DFT results

According to r²SCAN+rVV10, La2Cu5Zn12 (R-3m) has a K$_0$ of 101 GPa.

At the r²SCAN+rVV10 level, Y$_6$GaTe$_3$Se$_2$ (#12) shows a K$_0$ of 69 GPa.

At the DFT (r2SCAN) level, Li$_3$Rh$_2$Ga (#70) shows a K$_0$ of 81 GPa.

According to r²SCAN+rVV10, Gd$_2$Hg (#139) has a K$_0$ of 58 GPa.

At the DFT (r2SCAN) level, Gd(SO$_4$)F (#14) shows a K$_0$ of 98 GPa.

According to r²SCAN+rVV10, PbFCl-type CaBrF has a K$_0$ of 33 GPa.

At the DFT (r2SCAN) level, Ni$_5$Be$_3$ (#65) shows a K$_0$ of 206 GPa.

At the r²SCAN+rVV10 level, Y$_2$SiSe (#166) shows a K$_0$ of 72 GPa.

At the DFT (r2SCAN) level, MoSi (P4/nmm) shows a K$_0$ of 234 GPa.

At the DFT (PBEsol) level, MgTi (#67) shows a K$_0$ of 66 GPa.

According to r²SCAN+rVV10, HfZrCN (R3m) has a K$_0$ of 260 GPa.

According to r²SCAN+rVV10, GaZrSe (#129) has a K$_0$ of 111 GPa.

At the DFT (r2SCAN) level, Co$_7$Ir (#225) shows a K$_0$ of 212 GPa.

At the r²SCAN+U level, Zn$_2$WO$_4$ (#15) shows a K$_0$ of 92 GPa.

According to r²SCAN+rVV10, CdAs4 (P41212) has a K$_0$ of 54 GPa.

At the DFT (r2SCAN) level, CoIr$_3$ (#123) shows a K$_0$ of 321 GPa.

According to r²SCAN+U, Mg$_3$FeO$_4$ (#221) has a K$_0$ of 170 GPa. In experiments on Mg0.75Fe0.25O (alloy, Fm-3m), the bulk modulus is 160 GPa (300 K, spin-crossover EOS refit).

According to DFT (r2SCAN), LaNi2Cu2Al (Cmmm) has a K$_0$ of 117 GPa.

At the DFT (r2SCAN) level, LiPdAl2 (Fm-3m) shows a K$_0$ of 115 GPa.

According to DFT (r2SCAN), Hf2Bi (C2/m) has a K$_0$ of 103 GPa.

According to r²SCAN+U, Ba7SrNi8F32 (P1) has a K$_0$ of 65 GPa.

At the r²SCAN+rVV10 level, langasite-type Ba$_3$Zn$_3$(TeO$_6$)(PO$_4$)$_2$ shows a K$_0$ of 90 GPa.

At the DFT (r2SCAN) level, Ca2PI (R-3m) shows a K$_0$ of 36 GPa.

According to r²SCAN+rVV10, ScSnO$_2$ (#166) has a K$_0$ of 132 GPa.

At the DFT (r2SCAN) level, MnSc₁₅C₈ (#156) shows a K$_0$ of 79 GPa.

At the DFT (r2SCAN) level, Zr$_4$Ir$_2$N (#227) shows a K$_0$ of 196 GPa.

At the DFT (r2SCAN) level, TiNb$_2$C$_2$ (#166) shows a K$_0$ of 237 GPa.

At the r²SCAN+rVV10 level, Ag$_2$PbHgSe$_3$S (#8) shows a K$_0$ of 40 GPa.

According to DFT (r2SCAN), Ba$_3$AuIn (#69) has a K$_0$ of 25 GPa.

According to r²SCAN+D4, Er2AsCl2 (P-3m1) has a K$_0$ of 32 GPa.

At the r²SCAN+rVV10 level, inverse perovskite Yb$_3$SnO shows a K$_0$ of 73 GPa.

According to r²SCAN+rVV10, Si$_3$As$_4$ (#215) has a K$_0$ of 68 GPa.